Within MACE-MPA-0 (machine-learned potential), AgBiPI [R3m] is found to have an isotropic shear modulus μ (Hill approximation) of 3.64 GPa, a modulus of elasticity (Hill average) of 10.32 GPa, an elastic stiffness constant C11 of 41.85 GPa, an elastic stiffness constant C12 of 21.47 GPa, an elastic stiffness constant C13 of 14.13 GPa and an elastic stiffness constant C33 of 21.19 GPa.
A freestanding sheet of molybdenum rhenium selenide (MoReSe₄) [Cm] (1L) was studied in GGA-PBEsol (remark: doubtful: it includes the strain energy of another functional's geometry), where its heat of formation equals -0.37 eV per atom.
A freestanding sheet of PbPTe₃ was studied in r²SCAN, where its E_vac − E_VBM equals 5.39 eV.
The (0001) surface of δ-Ni2Al3 [P-3m1] (9.8 Å film) was studied in vdW-DF-C09, where its average DOS within approximately ±0.2 eV of the Fermi level equals 0.243 states/eV per atom.
Within GGA-PBE, a neutral vacant Y site in yttrium indium nitride (Y₂InN₃) [Immm] (supercell of 30 atoms) (remark: doubtful) is found to have a total spin magnetic moment of the cell of 2.915 Bohr magnetons.
Within GGA-PBEsol, Ti₄Ni₄SnGeSi₂ [Pm] is found to have an average DOS within approximately ±0.4 eV of the Fermi level of 0.591 states/eV per atom and a mixing enthalpy with respect to Pmn21 Ti₂Ni₂GeSi and Pmn21 Ti₂Ni₂SnSi of 11.50 meV atom⁻¹.
Within r²SCAN, a freestanding sheet of ZrSSe [P3m1] (2-layer slab) is found to have a hole conductivity effective mass (directional harmonic mean) of 0.239 m0.
Within HSEsol, W₃MoSe₄Te₃S [Pm] is found to have a theoretical band gap Eg of 1.11 eV.
GaAl₃PSb₃ [Pm] was studied in GGA-PBEsol, where its bulk modulus equals 59 GPa.
Sb replacing Si in cubic perovskite strontium metasilicate (1 out of 8) was studied in GGA-PBEsol, where its substitutional energy equals 5.60 eV.
the CsCl-type cobalt monosilicide (110) surface (thickness t = 7.9 Å) was studied in GGA-PBE, where its average DOS within approximately ±0.2 eV of the Fermi level equals 0.661 states/eV per atom, its near-EF spin polarization equals 3.17 % and its largest local spin magnetic moment μ_spin equals 0.367 Bohr magnetons.
Within GGA-PBEsol, a neutral Mg-on-Zn antisite in MgZnO2 [R-3m] (28-atom cell, from the pure elements) is found to have a ΔEf of -2.87 eV.
Within GGA-PBE, rhombohedral elemental antimony is found to have a cell volume per atom of 31.8 Å^3/atom. In experiments on it, the volume is 30.20 Å³/atom (diffraction).
Within LDA (VWN), a freestanding sheet of WSeTe [P3̄m1] (1L) is found to have a theoretical direct gap Eg,dir of 1.484 eV.
Within DFT-LDA, a freestanding sheet of SnBiSbTe₄ [R3m] (2-layer slab) is found to have an E_vac − E_VBM of 4.93 eV.
manganese iron cobalt boride (Mn₃FeCo₄B₄) [Amm2] was studied in PET-OMat-S (machine-learned potential), where its cell volume per atom equals 8.8 Å^3/atom.
Within r²SCAN, a neutral As vacancy in Al3As2Sb [I-4m2] (54-atom cell, from the pure elements) (remark: doubtful) is found to have a ΔEf of 4.40 eV.
the Cd₃S₂Se (112̄0) surface [P3m1] (thickness t = 8.5 Å) was studied in GGA-PBEsol, where its E_vac − E_VBM equals 5.97 eV.
Within SevenNet-l3i5 (machine-learned potential), the (11-20) surface of Cs2O [R-3m] (10.7 Å film) is found to have a specific surface energy of 0.23 J m⁻².
The (001) surface plane of copper titanium sulfide (Cu₄TiS₄) [I4̄2m] (thickness t = 20.9 Å) was studied in WC (remark: doubtful: it includes the strain energy of another functional's geometry), where its specific surface energy equals 0.33 J m⁻².
Within r²SCAN, cubic columbium carbide is found to have a cell volume per atom of 11.3 Å^3/atom. In the lab, NbC (Fm-3m) shows a volume of 11.16 Å³/atom (diffraction).
Within GGA-PBEsol, Ti replacing Lu (site 2 of 2) in lutetium niobium vanadium oxide (Lu₂NbVO₈) [I4̄] (1 out of 4) is found to have a cell length a of 4.954 Å, a lattice constant c of 10.78 Å, an average distance from the dopant site to its 8 nearest neighbors of 2.179 Å and a volume change per atom of -4.085 %.
The (100) surface plane of güggenite (MgCu₂O₃) (thickness t = 8.1 Å) was studied in PW91 (remark: doubtful: it includes the strain energy of another functional's geometry), where its specific surface energy equals 0.93 J m⁻².
Within PBE+D4, cadmium magnesium zinc oxide (CdMgZn₃O₅) [Cm] is found to have a hole conductivity effective mass (directional harmonic mean) of 0.503 m0.
Sb substituting for Se in MgHgSeTe [R3m] (1 in 7) was studied in DFT-LDA (remark: doubtful: it includes the strain energy of another functional's geometry), where its substitutional energy equals 2.20 eV.
A neutral Si vacancy (site 3 of 4) in HfTiSi4 [Amm2] (30-atom cell) was studied in GGA-PBEsol, where its average DOS within approximately ±0.4 eV of the Fermi level equals 0.294 states/eV per atom.
Within PBE+D3(BJ), a neutral vacant Nb site (5-fold site) in Nb₂S₃Te [Pmn2₁] (supercell of 24 atoms) is found to have an average DOS within approximately ±0.4 eV of the Fermi level of 0.476 states/eV per atom.
Within SevenNet-0+D3(BJ) (machine-learned potential), the hexagonal gadolinium sesquioxide (0001) surface [P3̄m1] (thickness t = 5.8 Å) is found to have a specific surface energy of 1.11 J m⁻².
BaSrHfZrO6 [F-43m] was studied in GGA-PBE, where its heat of formation equals -3.29 eV per atom.
carbon [Fmmm] was studied in rVV10, where its cell length a equals 2.471 Å, its b lattice parameter equals 4.277 Å, its lattice constant c equals 6.786 Å, its density ρ equals 2.225 g/cm^3, its average nearest-neighbor distance ⟨dNN⟩ equals 1.426 Å and its average spacing between adjacent layers equals 3.393 Å. Measurements on it find a = 2.456, b = 4.254, c = 6.696 Å (diffraction, on the paper's own axes). Measurements on C (phase not stated) find a density of 2.25 g/cm³.
Within r²SCAN+SOC, the La-Pt-In compound LaPtIn [P6̄2m] (remark: doubtful: it includes the strain energy of another functional's geometry) is found to have a heat of formation of -1.08 eV per atom.
Within PBE+rVV10L, the Heusler Ni₂MgSn (110) surface (thickness t = 8.6 Å) (remark: doubtful: it includes the strain energy of another functional's geometry) is found to have a specific surface energy of 1.21 J m⁻².